DFT results

| formula | space group | system | method | result | measured |
|---|---|---|---|---|---|
| GaVO4 | I4_1/amd | P = 6 GPa | PBE0+SOC | theoretical direct band gap 5.152 eV | - |
| KBiF4 | P4/mmm | - | DD-PBE0 | theoretical direct band gap 8.500 eV | - |
| SrCu2SiS4 | I-42m | - | HSE06 hybrid DFT | theoretical direct band gap 2.555 eV; harmonic mean of the directional hole effective masses 0.690 m_0 | SrCu2SiS4 (P31): smallest direct gap = 3.4 eV (powder, diffuse reflectance) |
| Ti2Hf5C7 | R3m | - | B3LYP | theoretical direct band gap 1.920 eV; polycrystalline shear modulus in the Voigt-Reuss-Hill approximation 52.80 GPa; VRH Young's modulus 142.6 GPa; C11 235.5 GPa; C12 139.7 GPa; C13 119.5 GPa | - |
| NaAgIn2S4 | I-4 | at the lattice parameters of NaAgGa2S4 | HSE06 hybrid DFT | theoretical direct band gap 2.467 eV | - |
| Cd3Zn2Te5 | R3m | -1.5% uniaxial strain along [11-20] | HSEsol | theoretical direct band gap 1.549 eV; elastic strain energy 1.146 meV per atom; stress along the uniaxial loading direction (positive for tension) -0.778 GPa | Zn0.40Cd0.60Te (alloy, F-43m): band gap = 1.84 eV (film, 4.5 K, exciton photoluminescence plus binding energy) |
| K2Sn2Se5S | P1 | - | GW (G0W0 from PBE) | theoretical direct band gap 2.350 eV | - |
| Li3ClI2 | Imm2 | -0.75% biaxial strain in the (001) plane | WC | theoretical direct band gap 4.227 eV | - |
| AsTe2 | C2/m | - | HSE06+D3(BJ) | theoretical direct band gap 0.395 eV | - |
| Mg3BN3 | P63/mmc | -0.75% biaxial strain in the (0001) plane | r²SCANh | theoretical direct band gap 2.603 eV; elastic strain energy 1.022 meV per atom; mean in-plane stress (negative in compression) -1.796 GPa | - |
| Ag2SnPbBr6 | Cm | - | r2SCAN meta-GGA | theoretical direct band gap 2.936 eV | - |
| Pb2Zn2S3Te | Pm | - | HISS | theoretical direct band gap 2.678 eV; harmonic mean of the directional hole effective masses 0.775 m_0 | - |
| CaIrO3-type MgGeO3 | - | +1% equibiaxial strain in (010) | DFT (PBEsol) | theoretical direct band gap 2.624 eV | unstrained MgGeO3 (Pbca): optical gap = 5.68 eV (polycrystal, 295 K, diffuse reflectance) |
| InGa6P7 | R3m | +1% biaxial strain in the (0001) plane | DSH+SOC | theoretical direct band gap 2.004 eV | - |
| ramsdellite-type TiO2 | - | biaxially strained by +2.4% in the (100) plane, cell otherwise fixed | DD-RSH-CAM | theoretical direct band gap 5.268 eV | unstrained TiO2 (anatase, I41/amd): smallest direct gap = 3.5 eV |
| PbBrI | P2_1/m | +2% equibiaxial strain in (100) | DFT-LDA | theoretical direct band gap 2.224 eV | - |
| MgCd2Se3 | Cmc21 | +2% biaxial strain in the (001) plane | LAK | theoretical direct band gap 2.002 eV | - |
| scheelite-type CaMoO4 | I4_1/a | +2% [001] uniaxial strain, lateral dimensions fixed | DFT-LDA | theoretical direct band gap 3.246 eV | unstrained CaMoO4 (I41/a): band gap = 3.87 eV (powder, optical band gap) |
| Sb2SnSe5 | P1 | - | DFT-LDA | theoretical direct band gap 1.283 eV | - |
| MgZn2O3 | P3m1 | biaxially strained by +4.5% in the (0001) plane, cell otherwise fixed | CAM-B3LYP | theoretical direct band gap 5.814 eV | MgZn2O3 (alloy, P63mc): band gap = 3.99 eV (film, optical transmission) |
| Ag2BiGaS4 | I-4 | - | DFT-LDA | theoretical direct band gap 1.558 eV | - |
| NaBO2 | I-42d | - | PBEsol+D3(BJ) | theoretical direct band gap 6.441 eV | - |
| hexagonal BaBr2 | P-62m | +1.5% uniaxial strain along [1-100] | PBE0 | theoretical direct band gap 5.639 eV | - |
| GaAlN2 | P2/m | - | HSE06 hybrid DFT | theoretical direct band gap 3.845 eV | - |
| SrPtO3 | Imma | - | DFT (PBEsol) | theoretical direct band gap 0.258 eV | - |
| InPO4 | Cmmm | - | HSE06 hybrid DFT | theoretical direct band gap 3.126 eV | - |
| BeZnSi2P4 | I-4 | - | HSE06 hybrid DFT | theoretical direct band gap 1.993 eV; harmonic mean of the directional hole effective masses 0.309 m_0 | - |
| BaYSe2F | P4/mmm | biaxially strained by -3% in the (001) plane, cell otherwise fixed | HISS | theoretical direct band gap 3.075 eV | - |
| Rb2GeF6 | Fm-3m | at the lattice parameters of Cs2GeF6 | HSE06@PBE | theoretical direct band gap 8.282 eV | - |
| Ba3O2Se | P-3m1 | - | HSE06 hybrid DFT | theoretical direct band gap 2.775 eV | - |
| TiSi2C3 | P3m1 | -3% uniaxial strain along [0001] | B3PW91 | theoretical direct band gap 2.574 eV | - |
| cubic Lu2Ge2O7 | - | - | HSE06 hybrid DFT | theoretical direct band gap 5.493 eV | - |